Simulation summary

At the PBEsol level, SnHgCa in #194 shows an atomic volume of 25.8 Å^3/atom. At the r²SCAN level, InFe<sub>4</sub>Ti in #216 (remark: doubtful) shows an atomic volume of 13.8 Å^3/atom. According to PET-MAD-S 1.6 (machine-learned potential), VC in P63/mmc (started as NiAs type) has an atomic volume of 9.1 Å^3/atom. Experimentally, VC (Fm-3m) has a volume of 9.14 Å³/atom (diffraction). According to HSE06, Zn<sub>5</sub>Cd<sub>3</sub>S<sub>6</sub>Te<sub>2</sub> in #156 has an atomic volume of 24.2 Å^3/atom.